hafnium tantalum niobium oxide (HfTa₂NbO₈) in Imm2, #44, +1.6% equibiaxial strain in (100), other strain components zero by DFT (r2SCAN) → mean distance to the closest neighbouring atom 2.035 Å, minimum first-shell distance around Nb 2.033 Å, distance from Nb to its farthest first-shell neighbor 2.219 Å
Pt in Fm-3m, at 10 GPa by AM05 → density of states within about 0.2 eV of the Fermi energy 1.684 states/eV per atom, average v_F 4.566 10⁵ m/s
SBr in Aea2, #41 by r²SCAN+D3(BJ) → average volume per atom 29.1 Å³ per atom [experimental value: volume 30.02 Å³/atom (diffraction)]
indium gallium antimonide (InGaSb₂) in P3m1, #156 by DFT-PBEsol (remark: without LO-TO splitting) → ω_max(Γ) 209 cm⁻¹